Calculated properties

CoMoSi(110) slab in No. 216, 9.8 Å thick layer
functional: DFT (PBE)
surface energy: 1.84 J/m2

Al2AsGaP2(010) slab in No. 44, 17.6 Å thick layer
functional: HSE06@PBE
electron affinity: 4.12 eV

zinc-blende BP in No. 216
functional: r2SCAN+D4
volume: 11.5 Å³/atom
experiment: volume = 11.68 Å³/atom (diffraction)

MnCo2Au in Pmm2
functional: DFT (PBE)
volume: 13.5 Å³/atom

3R-WS2 in R3m, sheet, 3 layers
functional: PBE+D3(BJ)
remark: doubtful
ionization potential: 5.00 eV
experiment: WS2 (R3m): ionisation energy = 5.74 eV (film, 1 layer)

GaO4TlZn in No. 160, N replacing O (next to 1 Ga), 1/16 substitution
functional: DFT (PBE)
lattice constant a: 3.438 Å
lattice constant c: 26.33 Å
mean distance from the doped site to its nearest neighbour: 1.985 Å
change in volume per atom: 0.302 %

MoO8TeZr in No. 156
functional: PET-OMAD-S+D3(BJ) (machine-learned potential)
volume: 16.5 Å³/atom

Ge2W(100) slab in No. 139, 11.6 Å thick layer
functional: DFT (PBE)
work function: 4.74 eV

Co3Sn2S2 in R-3m
functional: DFT (PBE)
largest spin moment on one atom: 0.351 μB
experiment: ordered moment = 0.3 μB (rhombohedral shandite, for Co, earlier transport measurements as cited)

AsHg3ISe4 in No. 186
functional: HSE06@PBE
calculated smallest direct gap: 2.029 eV

CoNiB2 in Pmc21, (010) surface, 7.8 Å film
functional: DFT (PBE)
work function: 5.00 eV

GaInN2(100) slab in No. 31, 8.5 Å thick layer
functional: HSE06@PBE
calculated smallest direct gap: 1.695 eV
experiment: In0.5Ga0.5N (alloy, wurtzite, P63mc): band gap = 1.75 eV (film, 295 K, optical absorption)